Computed values

Compound; Symmetry; Case; experiment; Functional; Remark; Result
alpha-CaAlF5; C2/c, no. 15; Pb(Al) defect, on 1 of 4 sublattice sites; -; DFT-PBEsol; -; "net spin moment of the cell 1 μB; largest spin moment on one atom 0.304 μB"
Cu (001); -; film thickness 7.1 Å; bulk Cu (Fm-3m): band gap = 0 eV (a metal, no gap); revPBE; -; theoretical band gap 0.0 eV
Al1 As1; -; -; volume = 22.67 Å³/atom (diffraction); SevenNet-0+D3(BJ) (machine-learned potential); -; volume 23 Å³ per atom
marcasite-type FeP2; Pnnm, no. 58; neutral P(Fe) defect, phosphorus-rich, 24 atoms/cell; -; PET-OMat-S (machine-learned potential); -; defect formation energy 1.7 eV
Al1 B1 P2; P-4m2, no. 115; -; -; DFT (LDA); doubtful; "mean electronic relative permittivity 10.18; long-wavelength refractive index (mean over directions) 3.191"
C1 Ge7 (010); Cm, no. 8; film thickness 5.7 Å; -; PBE+D3; -; density of states within about 0.2 eV of the Fermi level 0.292 states/eV per atom
B1 C31; -; free-standing 2D crystal; -; HSE06+D3(BJ); -; largest spin moment on one atom 0.129 μB
ordered AlAs0.5P0.5; P4/mmm, no. 123; -; -; rSCAN; -; energy of mixing from AlAs and AlP in the Fm-3m structure 18.90 meV/atom
K2ZrO3; Pnma; Rb substituting for K, 1 in 8; -; DFT-r2SCAN; -; substitution energy 0.1 eV
orthorhombic ZnSiN2; Pna21; -; -; DFT-r2SCAN; -; volume 10 Å³ per atom
tetragonal PbTiO3; -; -; static permittivity = 200 (perovskite, approximate value); DFT-PBE; -; static permittivity 33
Ag2 Ir1 Pt1; Pmm2, no. 25; -; -; DFT-PBE; doubtful; "density of states within about 0.4 eV of the Fermi level 0.813 states/eV per atom; energy of mixing from IrAg and PtAg in the P-6m2 structure 24.83 meV/atom"
Si3Ge2C3; Fmm2; (110) surface, 4.7 Å film; -; DFT-PBE; -; ionization potential 4.4 eV
La2MgIn9; P-3m1; -; -; DFT-PBE; -; "density of states within about 0.4 eV of the Fermi level 0.510 states/eV per atom; shear modulus (Hill average) 23.66 GPa; Young's modulus (Hill average) 60.45 GPa; highest zone-centre vibration of the computed cell 142.7 cm⁻¹; energy of mixing from LaIn3 and MgIn3 in the Pm-3m structure 26.84 meV/atom; Poisson's ratio (Hill average) 0.277"
CdHgZnTe3; Imm2; -; -; Stillinger-Weber (force field); -; volume 32 Å³ per atom
ordered ZnS0.5Se0.5 (11-20); R3m, no. 160; film thickness 5.8 Å; -; DFT (LDA); doubtful: it includes the strain energy of another functional's geometry; surface energy 0.6 J/m²